DFT results

trigonal PbSi3C2Ge2 (space group P3m1), at 6 GPa
functional: rVV10
D(E) averaged from about 0.2 eV below to about 0.2 eV above EF: 0.174 states/eV per atom

hexagonal WHfN2 (space group P-6m2), +2.4% biaxial strain in the (0001) plane
functional: PBE
cell volume per atom: 11.2 Å³ per atom

zinc-blende cadmium telluride, -1.2% biaxial strain in the (001) plane
functional: PBE+D3(BJ)
remark: without LO-TO splitting
maximum zone-center phonon frequency (no LO-TO splitting): 150 cm-1
experiment: unstrained CdTe (F-43m): highest zone-centre phonon = 141 cm⁻¹ (Raman scattering)

trigonal AlIn2P2As (space group P3m1), at 1 GPa
functional: HSE06@PBE
computed minimum direct band gap: 1.611 eV

AgCu3O2 (space group R-3m), at 8 GPa
functional: vdW-DF-cx
cell volume per atom: 13.0 Å³ per atom

orthorhombic GaLiAsCl (space group I212121), +2% biaxial strain in the (010) plane
functional: PET-MAD-S 1.6+D3(BJ) (machine-learned potential)
cell volume per atom: 22.7 Å³ per atom

cubic indium(I) bromide (space group Pm-3m)
functional: PBE
computed minimum direct band gap: 1.048 eV
experiment: InBr (Cmcm): smallest direct gap = 2.33 eV (2 K, polarised reflection)

ScCrO3 (space group R3c), spins ferromagnetic
functional: PBE+U
largest local magnetic moment (spin contribution): 2.465 Bohr magnetons
experiment: ScCrO3 (Pnma): ordered moment = 2.7 μB (for Cr, at 1.5 K, by neutron diffraction, on a powder)